Cs2HgS2 [I4/mmm] was studied in DFT-PBE, where its E_form equals -0.91 eV per atom. triclinic BiCoO3 [P1, No. 1] was studied in r²SCAN+U, where its E_form equals -1.21 eV per atom. Within DFT-HSE06, NaLiLu2O4 [C2/c] is found to have a calculated minimum direct band gap of 5.72 eV, a mass per unit volume of 7.39 g cm⁻³ and a decomposition energy ΔE_d (compound minus competing phases) of 28 meV atom⁻¹. When LaNi (Cmcm) is measured, the formation enthalpy is -49.6 kJ/mol, or -0.257 eV/atom (298 K, high temperature calorimetry). cubic LaNi [Fm-3m, No. 225] was studied in DFT-r2SCAN, where its E_form equals -0.14 eV per atom. rhombohedral CsCrSe2 [R-3m, No. 166] was studied in DFT-PBE, where its mass per unit volume equals 5.33 g cm⁻³, its decomposition energy ΔE_d (compound minus competing phases) equals 21 meV atom⁻¹ and its cohesion energy equals 3.28 eV per atom. Within r²SCAN+rVV10, orthorhombic KMn4AsTe3 [Cmcm, No. 63] is found to have an E_form of -0.66 eV per atom. Within r²SCAN+rVV10, tetragonal BaRuSi [P4/nmm, No. 129] is found to have a mass per unit volume of 5.11 g cm⁻³, a cohesion energy of 5.19 eV per atom and a DOS at E_F of 0.54 per eV per atom. Within r²SCAN fit to orders, Sr2Ni2O3F2 [Fmmm] (transition: Néel) is found to have a Curie-Weiss temperature from energy mapping of -893 K, a magnon bandwidth W from a fit to the energies of magnetic configurations of 287 meV and a spin-wave speed c from a spin model fitted to the energies of magnetic orderings of 97.7 km/s. CsGeBr2Cl [Cm] was studied in DFT-HSE06, where its calculated minimum direct band gap equals 1.77 eV. K2NaFeO2 [P42/mnm] was studied in DFT-r2SCAN, where its magnetic moment per atom equals 0.00 μB/atom. Within DFT-r2SCAN, K4Cu2Sb3Te8 [C2/m] (no spin) is found to have an E_form of -0.56 eV per atom. trigonal Li3PrBi2 [P-3m1, No. 164] was studied in DFT-PBE, where its E_form equals -0.71 eV per atom. Within r²SCAN+D4, triclinic Hg3O2I [P-1, No. 2] is found to have a mass per unit volume of 9.21 g cm⁻³. Within DFT-r2SCAN, tetragonal KOCN [P4mm, No. 99] is found to have an E_form of -1.07 eV per atom. orthorhombic Th2PaO6 [Immm, No. 71] was studied in DFT-r2SCAN, where its highest magnetic moment on any atom equals 0.73 μ_B, its μ_0M equals 0.00 T and its energy of the lowest non-ferromagnetic order relative to the ferromagnetic state equals -9 meV per magnetic atom. monoclinic Ba2LaAg5S6 [C2/m, No. 12] was studied in DFT-HSE06, where its calculated E_g equals 2.21 eV. orthorhombic SiNF [Pca2_1, No. 29] was studied in optB86b-vdW, where its E_form equals -2.06 eV per atom. Within DFT-r2SCAN, orthorhombic Na2BeCl4 [Fddd, No. 70] is found to have a bulk modulus K of 23 GPa. Measurements on VO (Fm-3m) find a volume of 8.57 Å³/atom (diffraction). hexagonal VO [P6_3/mmc, No. 194] was studied in DFT-r2SCAN, where its volume per atom equals 9.8 Å3/atom. tetragonal BaMgAsF [P4/nmm, No. 129] was studied in DFT-HSE06, where its calculated minimum direct band gap equals 2.20 eV, its mass per unit volume equals 4.56 g cm⁻³ and its decomposition energy ΔE_d (compound minus competing phases) equals -22 meV atom⁻¹. Within DD-r²SCANH with spin-orbit coupling, tetragonal β-Bi2O3 is found to have a smallest vertical gap relative to the band gap E_g, both from DD-r2SCANH of 0.00 eV. Within DFT-PBE, rhombohedral LaRh3CdS2 [R-3m, No. 166] is found to have a volume per atom of 19.9 Å3/atom. Within DFT-r2SCAN, Lu2ZnMnO6 [P21/c] is found to have a calculated minimum direct band gap of 2.55 eV. When K3Bi (P63/mmc) is measured, the volume is 45.17 Å³/atom (diffraction). hexagonal K3Bi [P6_3/mmc, No. 194] was studied in DFT-r2SCAN, where its volume per atom equals 45.2 Å3/atom.